DFT results

trigonal KLi2LaAs2 (space group P-3m1, No. 164) by r2SCAN → theoretical density 3.82 g/cm³, E_compound − E_competing phases -6 meV atom⁻¹, cohesion energy 3.38 eV/atom
Pu4Ru3Hg2 (space group P-3m1) by PBE → theoretical density 14.59 g/cm³, E_compound − E_competing phases 47 meV atom⁻¹, cohesion energy 3.90 eV/atom, DOS(EF) 2.84 per eV per atom
orthorhombic LiSc3C4 (space group Immm, No. 71) by r2SCAN → atomic volume 11.7 Å³ per atom
rhombohedral LaFeH7 (space group R3m, No. 160) by r2SCAN → atomic volume 7.7 Å³ per atom
orthorhombic LiMg2AlF8 (space group Cmm2, No. 35) by r2SCAN → formation energy from the elements -3.74 eV/atom
orthorhombic KAgFeSe2 (space group Cccm, No. 66) by r2SCAN → theoretical density 4.90 g/cm³, cohesion energy 3.40 eV/atom
K2LaCuNbO7 (space group I4mm) by r2SCAN → net magnetization 0.02 μ_B/atom
KNa2BP2 (space group I4/mmm) by r2SCAN+rVV10 → atomic volume 25.3 Å³ per atom
orthorhombic Li4Ba3Bi2As2 (space group Immm, No. 71) by r2SCAN+rVV10 → formation energy from the elements -1.03 eV/atom
tetragonal Cu2As (space group P4/nmm, No. 129) by r2SCAN → atomic volume 14.0 Å³ per atom; vs expt.: volume = 14.21 Å³/atom (diffraction)
tetragonal K3Mg2F7 (space group I4/mmm, No. 139) by r2SCAN0 → atomic volume 13.6 Å³ per atom
monoclinic Rb3GdBr6 (space group C2, No. 5) by r2SCAN+rVV10 (remark: the magnetic order is undecided) → maximum local magnetic moment 6.97 μ_B, volume magnetization μ0M 0.19 T, energetic preference for ferromagnetism over the lowest-lying alternative ordering 0.0 meV per magnetic atom
rhombohedral Cr4Ge2O9 (space group R32, No. 155) by r2SCAN+U → theoretical density 4.77 g/cm³, E_compound − E_competing phases 27 meV atom⁻¹
MnFeF6 (space group P-3) by r2SCAN+U → maximum local magnetic moment 4.10 μ_B, volume magnetization μ0M 0.23 T, energetic preference for ferromagnetism over the lowest-lying alternative ordering -37 meV per magnetic atom
orthorhombic K5AuO2I2 (space group Pbam, No. 55) by r2SCAN+rVV10 → theoretical band gap 2.56 eV
FeAl (space group Pm-3m), no spin by r2SCAN → formation energy from the elements -0.07 eV/atom; vs expt.: FeAl (B2, Pm-3m): formation enthalpy = -50 kJ/mol